| Compound | Symmetry | Functional | Remark | Enthalpy of formation [eV atom⁻¹] | lab value |
|---|---|---|---|---|---|
| Cu2ZnSnS4 | P-42m | mBEEF | doubtful: it includes the strain energy of another functional's geometry | -0.50 | Cu2ZnSnS4 (I-4): formation enthalpy = -467.6 kJ/mol |
| SnAgBaNaTe4 | I-4 | DFT-r2SCAN | - | -0.86 | - |
| GeSb4STe6 | P-3m1 | r²SCAN+rVV10 | - | -0.15 | - |
| PTaO4 | Cm | DFT-PBEsol | - | -2.16 | - |
| Pd3Ba2P | Pmm2 | MS0 | doubtful: it includes the strain energy of another functional's geometry | -0.69 | - |
| SnAgCu | P4/nmm | PET-OMat-S (machine-learned potential) | - | 0.11 | - |
| CaAg2Ga4 | I4/mmm | DFT-PBEsol | - | -0.18 | - |
| Al2Pt5La | I4/mmm | optB88-vdW | doubtful: it includes the strain energy of another functional's geometry | -1.02 | - |
| Cd3BeTe4 | Amm2 | DFT (LDA) | - | -0.31 | - |
| Y2RuNi3 | R-3m | PET-OMat-S (machine-learned potential) | - | -0.38 | - |
| Sn3Ag6Au2Cu | C2/m | DFT-PBEsol | - | -0.03 | - |
| CuLuO2 | P63/mmc | DFT (LDA) | - | -2.58 | - |
| AgAl2Sc3Se8 | R3m | DFT-r2SCAN | - | -1.40 | - |
| YInSe2 | R-3m | DFT-PBEsol | - | -1.29 | - |
| Ta2ZrTiGe2 | I4mm | DFT (LDA) | doubtful: it includes the strain energy of another functional's geometry | -0.59 | - |
| Zr2Pd2LiAg | Amm2 | r²SCAN+D3(BJ)-ATM | - | -0.41 | - |